Computed values

With GGA-PBE, we obtain for FeBSe₃ (No. 167) (remark: doubtful) a density of states within about 0.2 eV of the Fermi level of 0.680 states/eV per atom.
With AM05, we obtain for InGa₃Al₂P₆ (No. 156) a mean electron mass of 0.18 electron masses.
With GGA-PBE, we obtain for L12 PtNi₃ (No. 221) (using the PtCu₃ cell parameters) a net moment of 0.64 μB per atom. In the lab, unstrained PtNi3 (Cu3Au type, Pm-3m) shows a saturation moment per atom of 0.415 μB (0 K, ordered state).
With GGA-PBEsol, we obtain for Au2Na (Fd-3m) a volume of 20.2 Å³ per atom. When Au2Na (Fd-3m) is measured, the volume is 20.16 Å³/atom (diffraction).
Calculations on ordered InP₀.₂As₀.₈ (No. 119) ((001) biaxial strain, ε = +3%) with GGA-PBE yield an energy relative to the unstrained cell of 10.75 meV/atom and a mean in-plane stress, positive in tension of 1.944 GPa.
Calculations on B2 PtAl (No. 221) ((001) biaxial strain, ε = +1.5%) with PET-OMAD-S (machine-learned potential) yield an energy relative to the unstrained cell of -3.028 meV/atom and a mean in-plane stress, positive in tension of -2.870 GPa.
Calculations on Ag₂PdSn (No. 156) with r²SCAN yield a volume of 18.6 Å³ per atom.
Calculations on NiFe (No. 227) with LDA (remark: doubtful: it includes the strain energy of another functional's geometry) yield an energy relative to the R-3m order of 17.25 meV/atom.